Computed values

compound	space group	functional	heat of formation [eV atom⁻¹]	measured
KCNTe	Pbcm	LAK	-0.33	-
strontium plumbate	No. 140	LAK	-1.97	SrPbO3 (Pnma): formation enthalpy -949.4 kJ/mol, or -1.968 eV/atom (powder, 298.15 K, isoperibol solution calorimetry in 6M HCl)